Computed values

crystal, symmetry, case, theory, remark, result, measured
cubic Cu-Co-Ni compound CuCoNi2, "F-43m, cubic", -, PBEsol, -, crystallographic density D_x 9.263 g/cm3; ⟨d_NN⟩ 2.408 Å; lattice parameter a 5.561 Å; Cu-site bond length averaged over the 8 nearest neighbours 2.408 Å, -
Zn3O2S, Imm2, at 6 GPa, PBE, -, mean atomic volume 14 Å³ per atom, -
cubic yttrium phosphide (YP), "Fm-3m, cubic", -, PET-OMat-S (machine-learned potential), -, K_0 82 GPa, -
HfZr2TiO8, Pm, +2.4% uniaxial strain along [100], PET-MAD-S 1.6 (machine-learned potential), -, mean atomic volume 20 Å³ per atom, -
triclinic Mg4ZrSnSi2N8, "P1, triclinic", -, PET-OMAD-S (machine-learned potential), -, arithmetic mean of the Voigt and Reuss shear moduli 70.29 GPa; modulus of elasticity (Hill average) 180.7 GPa, -
ReMoSTe3, P3m1, -, rVV10, -, calculated E_g 0.0 eV, -
alpha-quartz-type GaAsO4, "P3121, trigonal", biaxially strained by -0.8% in the (10-10) plane, HSE06@PBE, -, calculated smallest direct gap 5.193 eV, -
hexagonal Ga2NCl, "P-6m2, hexagonal", -, rev-vdW-DF2, doubtful: the gap is so narrow that the bands may be inverted, CBM effective mass 0.67 m_0, -
rhombohedral yttrium aluminum oxide (YAlO3), "R32, rhombohedral", -, MACE-MPA-0+D3(BJ) (machine-learned potential), -, K_0 181 GPa, YAlO3 (Pnma): bulk modulus = 192 GPa
orthorhombic PdSbI, "Pca21, orthorhombic", biaxially strained by -3% in the (001) plane, PBE+D3(BJ), -, longest center-to-vertex distance in the I coordination polyhedron 3.086 Å; strain perpendicular to the (001) plane 3.920 %, -
cubic W-Pt compound W2Pt, "Fm-3m, cubic", -, EAM (force field), -, lowest optical phonon frequency at Γ (imaginary shown as negative) 144.3 1/cm, -
K4PbCTe, R3m, -, PBE+D3(BJ), -, E_form 0.1 eV per atom, -
cubic niobium nitride (NbN), "Fm-3m, cubic", -, PBEsol, -, electronic DOS in a window of about ±0.2 eV centered on the Fermi energy 0.475 states/eV per atom; avg. Fermi velocity v_F 8.617 10⁵ m/s; arithmetic mean of the Voigt and Reuss shear moduli 149.1 GPa; modulus of elasticity (Hill average) 389.5 GPa; c11 727.2 GPa; c12 139.2 GPa, "shear modulus = 165 GPa (Voigt average of elastic constants measured by neutron scattering), Young's modulus = 400 GPa (sound velocity), C11 = 608 GPa (295 K, neutron scattering), C12 = 134 GPa (295 K, neutron scattering)"
rhombohedral In4GaP3As2, "R3m, rhombohedral", -, GFN1-xTB (tight binding), -, mean atomic volume 26 Å³ per atom, -
trigonal potassium platinum carbide (K2PtC2), "P-3m1, trigonal", -, optB88-vdW, -, mean atomic volume 24 Å³ per atom, -
B2 TiRh, -, -, PBE, -, mean atomic volume 15 Å³ per atom, TiRh (P4/mmm): volume = 14.60 Å³/atom (diffraction)
cubic SrTiO3, -, uniaxial strain ∥ [001]: +2%, optB88-vdW, -, lowest optical phonon frequency at Γ (imaginary shown as negative) -184.3 1/cm, -
α-CdSO4, "Pmn21, orthorhombic", -, HSE03, -, calculated E_g 5.0 eV, -
orthorhombic silver iron chromium fluoride (Ag2FeCrF7), "Imma, orthorhombic", -, PBE+U, -, magnetization M 0.6 μ_B/atom, -
NaCl-type GaAs, -, -, PET-OMat-S (machine-learned potential), -, "arithmetic mean of the Voigt and Reuss shear moduli 18.96 GPa; modulus of elasticity (Hill average) 51.45 GPa; energy relative to zinc blende 326.8 meV/atom; Poisson's ratio from the Hill-averaged bulk and shear moduli 0.357; speed of sound (longitudinal, polycrystalline) 3.725 km/s; S-wave velocity of the polycrystalline material 1.757 km/s", "GaAs (F-43m): shear modulus = 47 GPa (polycrystal, 298 K), Young's modulus = 117 GPa, Poisson's ratio = 0.24, longitudinal speed of sound = 5.2 km/s (293 K), transverse speed of sound = 3.35 km/s (300 K)"
LaAlTa2O8, C2, "+2% biaxial strain in the (100) plane, other dimensions held", MACE-MPA-0 (machine-learned potential), -, E_strained − E_unstrained 8.401 meV/atom; mean in-plane stress (negative in compression) 4.792 GPa, -
monoclinic HfSiN2O, "Cc, monoclinic", -, PBEsol, -, mean atomic volume 15 Å³ per atom, -
Cs2CrCl4, I4/mmm, -1% biaxial strain in the (001) plane, PBE, -, calculated E_g 0.0 eV, -
cubic Ba2LaSbS6, "Fm-3m, cubic", -, PET-OMAD-S (machine-learned potential), -, E_form -1.3 eV per atom, -
trigonal Cd3SeTe2, "P3m1, trigonal", keeping the Hg3SeTe2 lattice, PBEsol, -, K_0 41 GPa, -
trigonal Nb4S3Se5, "P3m1, trigonal", -, PBE+D3(BJ), -, lattice parameter a 3.377 Å; cell length c 23.93 Å; crystallographic density D_x 6.060 g/cm3; ⟨d_NN⟩ 2.528 Å; shortest center-to-vertex distance in the Nb coordination polyhedron 2.463 Å; longest center-to-vertex distance in the Nb coordination polyhedron 2.602 Å, -
PbFCl-type SmOCl, -, biaxially strained by -0.8% in the (110) plane, PBEsol, -, mean atomic volume 17 Å³ per atom, unstrained SmOCl (P4/nmm): volume = 17.76 Å³/atom (diffraction)
monoclinic Y3In2Al2GaN8, "Cm, monoclinic", uniaxial strain ∥ [100]: +1.2%, PBEsol, -, longest center-to-vertex distance in the Al coordination polyhedron 2.300 Å; mean ε_trans -0.178 %, -
tetradymite-type Sb2SeTe2, "R-3m, rhombohedral", biaxially strained by -0.75% in the (0001) plane, LDA, -, lowest optical phonon frequency at Γ (imaginary shown as negative) 54.43 1/cm, -
half-Heusler HfNiSi, -, -, PBE, -, direction-averaged hole mass m_h (harmonic mean) 0.666 m_0; arithmetic mean of the Voigt and Reuss shear moduli 86.04 GPa; modulus of elasticity (Hill average) 216.7 GPa; c11 262.5 GPa; c12 94.06 GPa, -
tetragonal iron cobalt gallium carbide (Fe3Co3Ga2C), "P4mm, tetragonal", -, PBE, -, lattice parameter a 3.753 Å; cell length c 7.142 Å; crystallographic density D_x 8.186 g/cm3; ⟨d_NN⟩ 2.177 Å; shortest center-to-vertex distance in the Ga coordination polyhedron 2.566 Å; longest center-to-vertex distance in the Ga coordination polyhedron 2.658 Å, -
trigonal hafnium zirconium sulfide (HfZrS4), "P-3m1, trigonal", biaxially strained by -1.6% in the (0001) plane, HSEsol, -, calculated smallest direct gap 2.348 eV, -